DFT results

Q: What does rev-vdW-DF2 give for Ge2BiSb3Te8 in Cm?
A: The ΔHf is -0.01 eV/atom.

Task: estimate the DFT-PBEsol result for CsPbI2Br perovskite in P4/mmm.
Answer: ΔHf -1.24 eV/atom

Q: What does PET-OMat-S (machine-learned potential) give for IrPd3Si4 in Pm?
A: The ΔHf is -0.58 eV/atom.

Q: What does DFT-PBE give for PbSi7C8 in P3m1?
A: The ΔHf is 0.07 eV/atom.

Task: estimate the rSCAN result for Pt3ISn2N in R3m (remark: doubtful: it includes the strain energy of another functional's geometry).
Answer: ΔHf 0.07 eV/atom

Q: What does DFT (LDA) give for Zr5Te2Se2 in C2/m?
A: The ΔHf is -1.10 eV/atom.

Q: What does DFT (LDA) give for SnS2 (tin(IV) sulfide) in Pa-3 (remark: doubtful: it includes the strain energy of another functional's geometry)?
A: The ΔHf is -0.32 eV/atom.
Experiment gives SnS2 (P-3m1) a formation enthalpy of -0.53 eV/atom (298 K, thermochemical tables).

Q: What does PET-OMat-S (machine-learned potential) give for TaNbAl6 in C2/m?
A: The ΔHf is -0.37 eV/atom.